Simulation summary

According to DFT (PBE), trigonal B2NP in P3m1, trigonal has a formation energy of -0.23 eV per atom.
According to DFT (PBEsol), CdZnO2 in P-4m2 has a lattice constant a of 3.366 Å, a lattice constant c of 4.906 Å, a density of 6.268 g/cm³ and a mean distance to the nearest neighbour of 2.036 Å.
According to rev-vdW-DF2, rhombohedral Ge2BiSb3Te8 in R3m, rhombohedral (-0.75% biaxial strain parallel to (0001)) has an energy relative to the unstrained cell of 0.797 meV/atom and a mean in-plane stress, positive in tension of -0.533 GPa.
At the DFT (PBEsol) level, HfTi3N4 in P4/mmm (+3% biaxial strain in the (100) plane, other dimensions held) shows a density of states within about 0.2 eV of the Fermi level of 0.442 states/eV per atom.
At the DFT (PBEsol) level, tetragonal HfTaNbC3 in I4mm, tetragonal shows a density of states within about 0.2 eV of the Fermi level of 0.310 states/eV per atom, a Drude plasma energy (mean over directions) of 6.447 eV, a Drude plasma energy (in the basal plane) of 6.307 eV, a Drude plasma energy (along c) of 6.720 eV, a resistivity times mean free path, ρλ (mean over directions) of 9.233 10⁻¹⁶ Ω m² and a resistivity times mean free path, ρλ (in the basal plane) of 9.592 10⁻¹⁶ Ω m².
According to DFT (PBEsol), β-GaAlO3 has an electron effective mass of 0.30 electron masses.
According to MACE-MPA-0 (machine-learned potential), tetragonal CaScSi in P4/nmm, tetragonal (remark: without LO-TO splitting) has a highest zone-center phonon of 245 cm⁻¹.
At the Stillinger-Weber (force field) level, Cd4HgSe5 in P3m1 (-1.2% biaxial strain in the (0001) plane) shows an energy relative to the unstrained cell of 2.744 meV/atom and a mean in-plane stress, positive in tension of -1.339 GPa.
As measured, NiS2 (Pa-3) has a = 5.676 Å (135 K, diffraction) and a density of 4.435 g/cm³ (vaesite, 298 K, X-ray cell volume). According to DFT (PBEsol), pyrite-type NiS2 has a lattice constant a of 5.523 Å, a density of 4.843 g/cm³ and a mean distance to the nearest neighbour of 2.174 Å.
According to DFT (PBEsol), trigonal Ga2AlBP4 in P3m1, trigonal has a hole mass (harmonic mean over directions) of 0.309 m_e.
At the DFT-LDA level, triclinic GeSiS2Se2 in P1, triclinic (P1 site ordering, fraction of unlike pairs = 58%) shows a volume of 23.1 Å³ per atom.
According to r2SCAN meta-GGA, monoclinic HfMoO4 in P2_1/c, monoclinic has a density of states within about 0.4 eV of the Fermi level of 0.190 states/eV per atom, a spin polarisation near the Fermi level of 99.24 % and a largest spin moment on one atom of 1.737 μB.
At the PBE+D3 level, rhombohedral MgHgZn3Te5 in R3m, rhombohedral shows a formation energy of -0.43 eV per atom.
In the lab, Mg0.5Zn0.5O (alloy) shows a band gap of 4.5 eV (film, metastable solid solution). At the GW (G0W0@PBE) level, trigonal ordered Mg0.5Zn0.5O in P3m1, trigonal (biaxially strained by +3% in the (0001) plane, cell otherwise fixed) shows a calculated band gap of 3.16 eV.
According to DFT (PBEsol), orthorhombic Ru2IrNi in Pmm2, orthorhombic ([100] axis strained uniaxially by +0.5%) has a lattice constant a of 2.697 Å, a lattice constant b of 4.190 Å, a lattice constant c of 4.574 Å, a density of 14.55 g/cm³, a mean distance to the nearest neighbour of 2.574 Å and a shortest distance from Ir to its first shell of neighbours of 2.561 Å.
According to DFT-LDA, Zr3NbO8 in Pmmm (remark: doubtful: it includes the strain energy of another functional's geometry) has a formation energy of -3.61 eV per atom.